Calculated properties

Compound; Symmetry; System; Theory; V/N [A^3/atom]; observed
Cs2AgAs; Cmcm; -; r2SCAN; 37; -
ordered In0.75Al0.25As0.5Sb0.5; P3m1, #156; -; PET-OMAD-S (machine-learned potential); 30; -
ScGaZnO4; R3m, #160; -; r2SCAN; 11; -
BaCF; C2/m, #12; +2.4% biaxial strain in the (001) plane; r2SCAN+D3(BJ)-ATM; 22; -
NaAlHfO4; I-4, #82; -; HSE06; 16; -
FrGaTe2; P63/mmc, #194; -; r2SCAN; 35; -
NiCuAl; Cmcm; +1.2% biaxial strain in the (010) plane; vdW-DF3-opt1; 12; -
TaRhFe; P63/mmc, #194; -; PET-OMat-S (machine-learned potential); 14; -
ordered MgS0.25Se0.5Te0.25; Pmm2, #25; -; PBEsol; 27; -
tantalum disilicide; Cmcm, #63; -; r2SCAN-L; 15; TaSi2 (P6422): volume = 14.47 Å³/atom (diffraction)
gallium arsenide; Cmc21, #36; -; MACE-MPA-0 (machine-learned potential); 24; GaAs (F-43m): volume = 22.59 Å³/atom (diffraction)
carbon; R-3m, #166; +1.2% uniaxial strain along [0001]; LDA; 9; unstrained C (Fd-3m): volume = 5.67 Å³/atom (293 K, diffraction)
YInS2; R-3m, #166; -; r2SCAN; 26; -
BaPt4Ga; F-43m, #216; -; HSE06; 19; -
Rb2AsOF5; I4mm, #107; -1% biaxial strain in the (110) plane; SevenNet-l3i5 (machine-learned potential); 19; -
RuNi8; I4/mmm, #139; -; PBEsol; 11; -